Computed values

compound	symmetry	method	remark	result	measured
Li2O2	P-6m2	HSE06	-	computed band-gap energy 4.18 eV	Li2O2 (P63/mmc): optical gap 3.0 eV (powder, 295 K, UV/Vis diffuse reflectance)
RbInH3	Pm-3m, No. 221	r2SCAN	-	formation energy from the elements -0.04 eV/atom	-
RhSiS	P21/c, No. 14	r2SCAN	-	ρ_calc 5.72 g/cm3; energy of cohesion 5.09 eV/atom	-
Na3AgSn2O6	C2/m, No. 12	r2SCAN	-	bulk modulus B_0 99 GPa	-
ZrNiAl	P-62m	r²SCAN, from the Fermi surface	-	average Drude plasma frequency 2.84 eV	-
gallium(III) selenide (Ga2Se3)	R3m, No. 160	r²SCAN+rVV10, averaged at 300 K	-	average effective mass of holes 0.60 mₑ	-
YCuTe2	P3m1, No. 156	HSE06+D3	-	computed direct band gap 2.10 eV; ρ_calc 6.31 g/cm3; E_compound − E_competing phases 35 meV/atom	-
SrMg2Ag	Cmcm	r2SCAN	-	formation energy from the elements -0.20 eV/atom	-
PtRhSeBr5	P-1, No. 2	HSE06	-	computed direct band gap 1.83 eV	-
MgTiO(PO4)F	P212121, No. 19	r2SCAN	without LO-TO splitting	ω_max(Γ) 1098 cm-1	-
indium(III) telluride (In2Te3)	Pmmn, No. 59	r²SCAN+rVV10	-	electron effective mass m* 0.25 mₑ	In2Te3 (F-43m): electron mass 0.7 m_e (300 K)
Li2CuSi2	I41/amd	PBEsol	-	formation energy from the elements -0.24 eV/atom	-
CsReCl4	P4/mmm, No. 123	rev-vdW-DF2	-	net magnetic moment μ 0.00 μB/atom	-
CaMgC3P	R-3m, No. 166	r²SCAN+rVV10	-	solar absorptance of a flat surface 62 %; Q_LSP (−ε′/ε″) at 633 nm 0.00; 633 nm reflectivity 19 %	-
K2SnSiH6	Pm, No. 6	r²SCAN+rVV10	-	ρ_calc 2.27 g/cm3; E_compound − E_competing phases 85 meV/atom; energy of cohesion 2.57 eV/atom	-
Cd5Te4Cl2	C2/c, No. 15	r²SCAN+rVV10	-	computed direct band gap 1.38 eV	-